At the PBE level, SiO₂ in P6₅22 shows a volume of 18.4 Å³ per atom. In the lab, SiO2 (P3221) shows a volume of 12.56 Å³/atom (diffraction).
At the PBE+D3(BJ) level, β-BiI ((001) in-plane biaxial strain of +1.5%) shows a theoretical band gap of 0.49 eV. Experiment gives BiI (C2/m) a band gap of 0.12 eV (at 316 K, by angle-resolved photoemission, on a single crystal).